Calculated properties

We ran rev-vdW-DF2 on the magnesium titanium oxide MgTiO3 (space group P4mm, No. 99) (remark: without LO-TO splitting) and found that its top optical phonon is 805 cm-1. In the lab, MgTiO3 (R-3) shows a highest zone-centre phonon of 714 cm⁻¹ (powder, 293 K, Raman spectroscopy). We ran r2SCAN+D3(BJ)-ATM on hexagonal CdH2O2 (-1% uniaxial strain along [0001]) (remark: without LO-TO splitting) and found that its top optical phonon is 3778 cm-1. Experiment gives unstrained CdH2O2 (P-3m1) a highest zone-centre phonon of 3607 cm⁻¹ (powder, infrared absorption). When the scandium gallium aluminum nitride Sc2Ga2AlN5 (space group R3m, No. 160) is calculated with MACE-MPA-0 (machine-learned potential) (remark: without LO-TO splitting), the top optical phonon is 642 cm-1. When the hafnium germanide Hf3Ge2 (space group P63/mmc, No. 194) is calculated with GGA-PBE (remark: without LO-TO splitting), the top optical phonon is 237 cm-1. We ran GGA-PBE on intermetallic Au3La (space group Fm-3m, No. 225) (remark: without LO-TO splitting) and found that its top optical phonon is 118 cm-1. When delafossite CuInO2 (space group R-3m, No. 166) (-0.8% biaxial strain in the (11-20) plane) is calculated with PBEsol+D3 (remark: without LO-TO splitting), the top optical phonon is 677 cm-1. In experiments on unstrained CuInO2 (3-layer polytype, R-3m), the highest zone-centre phonon is 678 cm⁻¹ (powder, Raman). We ran MACE-MPA-0 (machine-learned potential) on Ge2HfO8W (space group Cmm2, No. 35) (remark: without LO-TO splitting) and found that its top optical phonon is 733 cm-1. We ran PET-OMat-S (machine-learned potential) on the cesium copper vanadium nitride CsCuVN2 (space group P-4m2, No. 115) (remark: without LO-TO splitting) and found that its top optical phonon is 520 cm-1. When hcp Ru (space group P63/mmc) (+2.25% biaxial strain in the (0001) plane, other dimensions held) is calculated with r²SCAN (remark: without LO-TO splitting), the top optical phonon is 245 cm-1. When the copper aluminum oxide CuAlO2 (space group P4mm, No. 99) is calculated with MACE-MPA-0 (machine-learned potential) (remark: without LO-TO splitting), the top optical phonon is 718 cm-1. Measurements on CuAlO2 (delafossite, R-3m) find a highest zone-centre phonon of 767 cm⁻¹ (powder, Raman spectroscopy). We ran MACE-MPA-0 (machine-learned potential) on MgCd2ZnO4 (space group Amm2) (remark: without LO-TO splitting) and found that its top optical phonon is 486 cm-1. When GeMgN2 (space group P3m1, No. 156) is calculated with PET-OMat-S (machine-learned potential) (remark: without LO-TO splitting), the top optical phonon is 787 cm-1.